DFT results

Within DFT (PBEsol), Cu₂YLiP₂ [P3̄m1, #164] is found to have a V/N of 14 Å³ per atom.
Within rev-vdW-DF2, BiSeI [P63mc] is found to have a V/N of 35 Å³ per atom. Experimentally, BiSeI (Pnma) has a volume of 32.34 Å³/atom (293 K, diffraction).
UPt4Sn [F-43m] was studied in PET-OMat-S (machine-learned potential), where its V/N equals 19 Å³ per atom.
Ir₂VTa [P4/mmm, #123] (4/4 SL) was studied in PET-OMat-S (machine-learned potential), where its V/N equals 15 Å³ per atom.
Within OFR2, rock-salt InSb [Fm-3m] is found to have a V/N of 27 Å³ per atom. Experimentally, InSb (F-43m) has a volume of 33.85 Å³/atom (diffraction).
Within DFT (r2SCAN), zinc-blende ZnSe is found to have a V/N of 23 Å³ per atom. Measurements on ZnSe (F-43m) find a volume of 22.55 Å³/atom (diffraction).
Within PET-OMat-S (machine-learned potential), SmScAs2 [R-3m] is found to have a V/N of 24 Å³ per atom.
Within MACE-MPA-0 (machine-learned potential), NiSrS₃ [P6₃/mmc, #194] is found to have a V/N of 20 Å³ per atom.
Within DFT (r2SCAN), Al₂Ni₂Pd₂TiHf [Pmn2₁, #31] (2/2 SL) is found to have a V/N of 14 Å³ per atom.
Within hybrid DFT (HSE06), MoP₂ [Cmc2₁, #36] is found to have a V/N of 14 Å³ per atom.
NbTaS [P2₁/m, #11] (2/2 SL) was studied in r²SCAN+D3(BJ), where its V/N equals 17 Å³ per atom.
Within DFT (PBEsol), Cu2SnS3 [Cc] is found to have a V/N of 20 Å³ per atom. Experiment gives Cu2SnS3 (Cc) a volume of 20.06 Å³/atom (293 K, diffraction).
Within PET-OMAD-S (machine-learned potential), Pb₃Ir₂ [P3̄m1, #164] is found to have a V/N of 22 Å³ per atom.
YCaSe₂ [P4/mmm, #123] was studied in DFT (r2SCAN), where its V/N equals 25 Å³ per atom.
Ga₃Al₃N₃P₂As [P1, #1] (2/2 SL) was studied in SevenNet-0 (machine-learned potential), where its V/N equals 16 Å³ per atom.
Within PET-OMAD-S (machine-learned potential), GaAlIn₂Zr₂Ta₂ [P4mm, #99] (3/3 SL) is found to have a V/N of 19 Å³ per atom.
Within PET-OMAD-S (machine-learned potential), WTa₂ [P4/mmm, #123] is found to have a V/N of 17 Å³ per atom.
Al₂PdLa [Cmcm, #63] was studied in DFT (PBEsol), where its V/N equals 21 Å³ per atom.
Within MACE-MPA-0+D3(BJ) (machine-learned potential), CsAgCdSe2 [I-4m2] is found to have a V/N of 29 Å³ per atom.
Within DFT (PBEsol), Cu₂MoTaTi₂ [P2₁/m, #11] (2/2 SL) is found to have a V/N of 15 Å³ per atom.
Within EAM (force field), PtCu3 [Pm-3m] is found to have a V/N of 12 Å³ per atom.
Within PET-MAD-S 1.6+D3(BJ) (machine-learned potential), Rb2HfF4Br2 [C2/m] is found to have a V/N of 24 Å³ per atom.
Within DFT (r2SCAN), PtRuV₂ [Pmmm, #47] (1/1 SL) is found to have a V/N of 14 Å³ per atom.
GaAlCu₂O₄ [P2/c, #13] (2/2 SL) was studied in DFT (r2SCAN), where its V/N equals 10 Å³ per atom.